First-principles data

r²SCAN+U gives angelellite (Fe4O3(AsO4)2) an average volume per atom of 11 Å³/atom. Measurements on it find a volume of 11.08 Å³/atom (diffraction).

DFT-HSE06 predicts that triclinic B1 Ba1 S3 (space group P1, No. 1) has a theoretical smallest direct band-gap energy E_g,dir of 2.65 eV.

DFT-r2SCAN gives the tetragonal Ba3 Nb2 O7(001) surface (space group I4/mmm, No. 139) a work function Φ of 2.0 eV.

DFT-r2SCAN predicts that SrMg4Au (space group Pmma) has a theoretical E_gap of 0.0 eV.

DFT-HSE06 gives BaAl(BO3)F2 (space group P63/m) a theoretical smallest direct band-gap energy E_g,dir of 8.66 eV. Experimentally, BaAl(BO3)F2 (P-62c) has an optical gap of 7.52 eV (UV absorption edge).

r²SCAN+rVV10 predicts that NaAl(PO4)F (space group C2/c) has an average volume per atom of 10 Å³/atom. Experimentally, it has a volume of 10.22 Å³/atom (diffraction).

DFT-r2SCAN gives orthorhombic Mn4 Si4 Zr3 (space group Immm, No. 71) a modulus of rigidity of 98 GPa and an E-modulus of 234 GPa.

r²SCAN+rVV10 predicts that trigonal Ca1 N2 Zn2 (space group P-3m1, No. 164) has a formation energy of -0.6 eV atom⁻¹.

PBEsol+DMFT at 600 K with a fixed double counting predicts that cubic Co1 Fe7 (space group Im-3m, No. 229) has a spectral weight on magnetic ions normalised to the total at the poorer edge of the DMFT energy gap, assigned 0 if there is no gap or a broad band sets it of 0.00 % and a site-averaged persistent magnetic moment μ_Fe in DMFT of 1.91 μB.

AMSET (on r²SCAN's bands) predicts that Ba2AgInP2F2 (space group P-4m2) has an electron mobility (μ_e) of the cell's absorber of 71.6 cm²/Vs and a hole mobility μ_p in the solar cell of 14.8 cm²/Vs.

a photovoltaic cell's simulation (drift-diffusion, with HSE06's gap and AMSET on r²SCAN's bands) predicts that orthorhombic Cd2 S3 Zn1 (space group Imm2, No. 44) has a PCE under the lamp of 7.6 %, a PV cell fill factor in lamplight of 83 %, a short-circuit current per unit incident power under lamp illumination of 67 mA/W and an open-circuit voltage under lamp illumination of 1.36 V.

DFT-r2SCAN gives orthorhombic Fe1 Ni1 O5 P1 (space group Pnma, No. 62) a calculated density of 4.36 g cm⁻³, an E_hull (compound itself excluded from the hull) of -19 meV atom⁻¹ and an E_coh per atom of 5.29 eV atom⁻¹.

r²SCAN+rVV10 gives the tetragonal Ac1 Bi1 Se1(112) surface (space group I4/mmm, No. 139) an E_surf of 0.7 J/m^2.

DFT-r2SCAN gives TbFe2Al (space group P-3m1) (remark: 4f moments left out) a largest atomic magnetic moment of 2.69 μB, a saturation magnetic polarisation J_s of 0.75 T, an unsigned degree of spin polarisation at E_F of 28 % and a ferromagnetic stabilization energy relative to the lowest competing magnetic order of 11 meV per magnetic atom.

DFT-HSE06 gives cubic O4 Si1 V2 (space group Fd-3m, No. 227) a net spin moment of 0.0 Bohr magnetons per atom.

r²SCAN+U gives orthorhombic Fe2 O5 Sr2 (space group Fmmm, No. 69) a net spin moment of 0.0 Bohr magnetons per atom.